DFT results

PET-MAD-S 1.6 (machine-learned potential) run on TaNbW2As8 (space group #8), -1% isotropic strain within the (100) plane finished: energy relative to the unstrained cell = 2.564 meV/atom, mean in-plane stress, positive in tension = -2.332 GPa
r2SCAN run on Rb2LiVS4 (space group #70), keeping the Cs2LiVS4 lattice finished: electron effective mass = 1.97 m_e
r2SCAN run on GeC (space group P3m1), -4.5% biaxial strain in the (0001) plane, other dimensions held finished: mean distance to the nearest neighbour = 1.909 Å, shortest distance from Ge to its first shell of neighbours = 1.908 Å, longest distance from Ge to its first shell of neighbours = 1.954 Å
LDA run on AlN, +1.6% (10-10) biaxial strain, out-of-plane dimension fixed finished: mean electronic relative permittivity = 4.596 [observed: unstrained AlN (P63mc): electronic permittivity 4.6]
GW (G₀W₀@LDA) run on BiTeCl (space group #186), -0.8% isotropic strain within the (0001) plane finished: computed band gap = 1.8 eV [observed: unstrained BiTeCl (polar hexagonal layered, P63mc): band gap 0.7 eV (optical spectroscopy)]
HSE06 run on MnCl2, isolated sheet (remark: not the ground state) finished: electron affinity = 3.1 eV
SevenNet-l3i5 (machine-learned potential) run on Au2PbPSb (space group #38), +4.5% (001) biaxial strain, out-of-plane dimension fixed finished: energy relative to the unstrained cell = 22.05 meV/atom, mean in-plane stress, positive in tension = 2.446 GPa
PET-OMat-S (machine-learned potential) run on Si2N2O (space group #36), ε = +2% along [100], all other strain components zero (remark: without LO-TO splitting) finished: highest zone-center phonon = 1010 cm-1
PBEsol run on ScGaO3 (space group #161), keeping the ScAlO3 lattice finished: hole mass (harmonic mean over directions) = 1.907 m_e
LDA run on BaSrTe2O6 (space group #6), +2% isotropic strain within the (001) plane finished: computed band gap = 2.2 eV
PBE run on Hf3ZrO8 (space group I-42m), +1.2% biaxial strain in the (100) plane (remark: doubtful) finished: hole mass (harmonic mean over directions) = 1.332 m_e
PBE run on Ta2Nb3N5 (space group #8), +1% isotropic strain within the (001) plane (remark: doubtful) finished: density of states within about 0.2 eV of the Fermi level = 0.071 states/eV per atom